Computed values

In the lab, AuSn (P63/mmc) shows a = 4.323, c = 5.523 Å (NiAs (B8) type, powder, X-ray diffraction). At the revPBE level, delta-AuSn (P63/mmc, No. 194) shows a cell parameter a of 4.448 Å and a length of lattice vector c of 5.703 Å.
According to BLYP, B2 YRh (Pm-3m) has a net spin moment of 0.00 μB/atom.
Experimentally, Ni2MnIn (Fm-3m) has a volume of 14.01 Å³/atom (diffraction). At the r2SCAN meta-GGA level, L21 Ni2MnIn shows a V/N of 13.8 Å^3/atom.
At the BLYP level, C15b ZrNi5 shows a net spin moment of 0.10 μB/atom.